Compound & Symmetry & Functional & Result & measured \\
\hline
Cl2 Mn1 O3 W1 & Cmcm, orthorhombic & hybrid DFT (HSE06) & calculated bandgap energy 3.35 eV & - \\
ZrSnSe3 & Pnma & r²SCAN+rVV10 & calculated Eg^dir 0.88 eV; calculated fundamental gap including spin–orbit effects 0.85 eV & band gap = 1.07 eV (orthorhombic needle-like phase, powder, diffuse reflectance) \\
Ag2 Ca1 S2 & P-3m1, trigonal & r²SCAN shifted to the HSE06 gap & static refractive index n(0) 2.48; clamped-ion dielectric permittivity ε(∞) 6.17; refractive index at 589 nm 2.77; Δn(λ → ∞) 0.084; Δn(589 nm) 0.307; E_onset (direct absorption, α = 1/μm) 1.92 eV & - \\
Nb5 Pd1 Pt4 & P4/mmm, tetragonal & DFT (r2SCAN) & zz component of the Pd electric-field-gradient tensor in its principal axis system -2.74 ×10²¹ V/m²; η of the EFG at Pd 0.00; size of the Pd NMR quadrupolar coupling CQ 43.7 MHz; Pd NQR frequency ν_NQR (highest line) 13.1 MHz & - \\